Computed values

Crystal & Symmetry & System & observed & Functional & Remark & Result \\
\hline
TiTaCr2N4 & Pmm2 & pressure: 4.5 GPa & - & WC & - & density of states within about 0.2 eV of the Fermi level 0.405 states/eV per atom; spin polarisation near the Fermi level -13.01 %; largest spin moment on one atom 1.908 μB \\
Ni2CuSn & P4/mmm & - & Ni2CuSn (Fm-3m): volume = 13.05 Å³/atom (diffraction) & DFT-PBEsol & - & volume 12.8 Å³/atom \\
Si4SO7 & R3 & - & - & DFT (r2SCAN) & doubtful: it includes the strain energy of another functional's geometry & formation energy -2.04 eV/atom \\
Ni2GeO4 & Fd-3m & +3% uniaxial strain along [110], other dimensions held & unstrained Ni2GeO4 (spinel, Fd-3m): ordered moment = 2.2 μB (for Ni, neutron diffraction) & hybrid DFT (HSE06) & - & largest spin moment on one atom 1.720 μB; energy relative to the unstrained cell 8.861 meV/atom; uniaxial stress, positive in tension 9.370 GPa \\
Al4N3P & Amm2 & - & - & LDA (VWN) & - & density of states within about 0.2 eV of the Fermi level 0.055 states/eV per atom \\
C14H8Se2 & Pbca & pressure: 4 GPa & - & DFT (LDA) & - & mean electron effective mass 1.47 m_e \\
PdCrS4 & P2/m & - & - & vdW-DF-cx & - & density of states within about 0.2 eV of the Fermi level 0.433 states/eV per atom; spin polarisation near the Fermi level 54.25 %; largest spin moment on one atom 2.508 μB \\
Ge7C & Pm & - & - & GFN1-xTB (tight binding) & - & volume 21.3 Å³/atom \\
ZrSi3C2Ge2 & Cm & at 1.5 GPa & - & SCAN & - & density of states within about 0.2 eV of the Fermi level 0.125 states/eV per atom \\
WCoNiCu & Pmmm & - & - & DFT (r2SCAN) & - & volume 12.0 Å³/atom \\
ZrPd5Ga & P4/mmm & ε_[001] = +1%, uniaxial & - & r²SCAN+SOC & - & density of states within about 0.2 eV of the Fermi level 0.165 states/eV per atom; energy relative to the unstrained cell 0.590 meV/atom; uniaxial stress, positive in tension 1.105 GPa \\
Cs2InH5 & P4/mmm & ε_[110] = -1%, uniaxial & - & BLYP & - & mean electron effective mass 0.42 m_e \\
HfTi3C4 & Pmmm & - & - & DFT-PBEsol & - & formation energy -0.10 eV/atom \\
In2Ge5 & R-3m & - & - & MS-PBEl & doubtful & density of states within about 0.2 eV of the Fermi level 0.426 states/eV per atom \\
Re2SiGe & P21 & - & - & r²SCAN+SOC & - & volume 14.1 Å³/atom \\
γ-TaNO & - & - & a = 12.931, b = 3.874, c = 6.698 Å (powder X-ray diffraction, on the paper's own axes) & hybrid DFT (HSE06) & - & lattice constant a 13.04 Å; lattice constant b 3.854 Å; lattice constant c 6.706 Å; density 8.723 g/cm³; mean distance to the nearest neighbour 1.942 Å; β of the conventional cell 107.6 ° \\
RuCo5 & Cmmm & - & - & DFT-PBEsol & - & formation energy 0.13 eV/atom \\
C4H6N2Te3 & P21/c & - & - & DFT (LDA) & - & hole mass (harmonic mean over directions) 1.496 m_e \\
CuNi7Sn8 & P-3m1 & - & - & DFT-PBEsol & - & volume 16.9 Å³/atom \\
Hf3VO8 & R-3m & - & - & TASK & - & density of states within about 0.4 eV of the Fermi level 0.193 states/eV per atom; spin polarisation near the Fermi level 99.99 %; largest spin moment on one atom 1.312 μB \\
hexagonal close-packed Rh & - & - & - & DFT (r2SCAN) & - & lattice constant a 2.707 Å; lattice constant c 4.354 Å; mean distance from the Rh site to its 12 nearest neighbours 2.693 Å \\
B2 CoFe & Pm-3m & - & - & RPA@PBEsol & doubtful: it includes the strain energy of another functional's geometry & formation energy -0.12 eV/atom \\
NbCr3Al2C2 & P3m1 & -3% biaxial strain in (0001), no Poisson relaxation & - & DFT (r2SCAN) & doubtful: the average over energy may be far from the value at the Fermi level itself, and can even change the other way & density of states within about 0.2 eV of the Fermi level 0.593 states/eV per atom \\
InGa3PSb3 & Amm2 & +1.5% biaxial strain parallel to (100) & - & hybrid DFT (HSE06) & - & onset of strong absorption (10 per μm) 1.796 eV; reflectance at 589 nm 39.34 %; refractive index at 589 nm 4.119; refractive index at 193 nm 1.083; extinction coefficient at 193 nm 2.560 \\